Simulation summary

formula  space group  case  functional  remark  result  measured
Mg2 O7 Sr1 Ti2  Imm2, no. 44  uniaxial [100] strain of -3%  RS-DDH  -  calculated direct gap E$_g$,dir 5.261 eV  -
Cu2 Mg3 Ni1 Y6  Cmmm, no. 65  +1% biaxial strain parallel to (010)  PET-OMat-S (machine-learned potential)  -  lowest optical phonon frequency at Γ (imaginary shown as negative) 63.01 1/cm  -
Mo7Cu  P4/mmm  -  HISS  -  density of electronic states g(E) within roughly 0.2 eV on either side of the Fermi level 0.637 states/eV per atom  -
Au1 Pd2 Zn1  I4/mmm, no. 139  -  PBEsol  without LO-TO splitting  highest optical phonon frequency at Γ 200 1/cm  -
Au2 Si1  Cmcm, no. 63  -  sX-LDA  -  calculated electronic band gap 0.0 eV  -
Cs6B2S5O  Pm  -  r2SCAN+D3(BJ)  doubtful  hole eff. mass (directional harmonic avg.) 3.522 m_0  -
ordered AlP$_{0.4}$Sb$_{0.6}$  R3m, no. 160  -  PBE0-1/3  -  average volume per atom 25 Å³ per atom  -
InGa3As4  Pmm2  +1% biaxial strain in the (010) plane  HISS  without LO-TO splitting  highest optical phonon frequency at Γ 273 1/cm  -
ordered Si$_{0.5}$Sn$_{0.5}$  P6$_3$mc, no. 186  -1% biaxial strain parallel to (0001)  PET-OMAD-S (machine-learned potential)  -  strain energy 2.056 meV/atom; avg. in-plane stress (+ = tension) -1.242 GPa  -
CdI2-type hafnium ditelluride  -  -  r2SCAN+D3(BJ)  -  average volume per atom 31 Å³ per atom  -
Al2 In1 P1 Sb2  P3m1, no. 156  -  r2SCAN  without LO-TO splitting  highest optical phonon frequency at Γ 349 1/cm  -
In2AlGaS6  P1  -  r2SCAN  -  lowest optical phonon frequency at Γ (imaginary shown as negative) 55.73 1/cm; mean electronic dielectric constant ε$_∞$ 5.298; long-wavelength index of refraction (isotropic average) 2.302  -
Ba1 Ca1 F8 Sn1  Cm, no. 8  -  r2SCAN  -  mean electronic dielectric constant ε$_∞$ 2.163; long-wavelength index of refraction (isotropic average) 1.471  -
As2 La1 Ni1 Pd1  I-4m2, no. 119  -  rMS-RPBEl  -  calculated electronic band gap 0.0 eV  -
Ba2 Mn1 O3  Immm, no. 71  -  HSE06  -  net magnetization 0.6 μB/atom  -
Ga1 In3 P3 Sb1  R3m, no. 160  -  PET-OMat-S (machine-learned potential)  -  lowest optical phonon frequency at Γ (imaginary shown as negative) 37.96 1/cm  -
Al1 B1 S4 Zn1  I-4, no. 82  -  SevenNet-0 (machine-learned potential)  -  Hill-averaged shear modulus G$_H$ 25.61 GPa; isotropic Young's modulus in the Voigt–Reuss–Hill (VRH) scheme 66.64 GPa; stiffness matrix element C11 85.17 GPa; stiffness matrix element C12 35.06 GPa; stiffness matrix element C13 47.38 GPa; stiffness matrix element C33 73.10 GPa  -
beta-cristobalite silica  I-42d, no. 122  uniaxial [100] strain of +2%  non-SCC DFTB (tight binding)  -  average volume per atom 14 Å³ per atom  unstrained SiO2 (P3221): volume 12.57 Å³/atom (diffraction)
As1 P1 Rh2 Ti2  P-4m2, no. 115  -  PET-OMAD-S (machine-learned potential)  -  lowest optical phonon frequency at Γ (imaginary shown as negative) 132.8 1/cm  -
Ba2 Br1 Cl3 H2  Pm, no. 6  -  PBEsol  -  bulk elastic modulus 32 GPa  -
Gd1 S2 Tl1  R-3m, no. 166  -  TASK  -  max. atomic spin moment m$_s$ 6.765 Bohr magnetons  -
F6 Ge1 Hg1  R-3, no. 148  -  PBEsol+D3  -  Debye temperature (elastic) 231.9 K  -
ScInSb2Te6  R3m  -  r2SCAN+rVV10  -  average volume per atom 32 Å³ per atom  -
Li1 Rb1 S1  F-43m, no. 216  -  PBEsol  -  average volume per atom 29 Å³ per atom  Li1 Rb1 S1 (P4/nmm): volume 23.67 Å³/atom (diffraction)
Fr1 H1 Pt1  Cmcm, no. 63  -  r2SCAN  -  electron effective mass 0.42 m_0  -
Ir1 Ni1 Sr1  Imma, no. 74  -  LDA  doubtful: it includes the strain energy of another functional's geometry  heat of formation -0.2 eV/atom  -
Cu1 Ga1 Pd1 Zn1  F-43m, no. 216  -  mBEEF  -  density of electronic states g(E) within roughly 0.2 eV on either side of the Fermi level 0.264 states/eV per atom; Fermi velocity averaged over the Fermi surface 12.18 10⁵ m/s  -
Mg2Pd3Sn2  R3m  -  WC  -  density of electronic states g(E) within roughly 0.2 eV on either side of the Fermi level 0.376 states/eV per atom  -
Cd3 Pb1 Se4  I-42m, no. 121  -  MS1  -  average volume per atom 32 Å³ per atom  -
Al1 Au1 Ti1  F-43m, no. 216  -  HSE06  -  calculated electronic band gap 1.1 eV  -
Zn2SSe  P3m1  -  MACE-MPA-0 (machine-learned potential)  -  average volume per atom 22 Å³ per atom  -
Ag1 Pt1 Sc1  I4mm, no. 107  -  PBEsol  -  lowest optical phonon frequency at Γ (imaginary shown as negative) 112.3 1/cm  -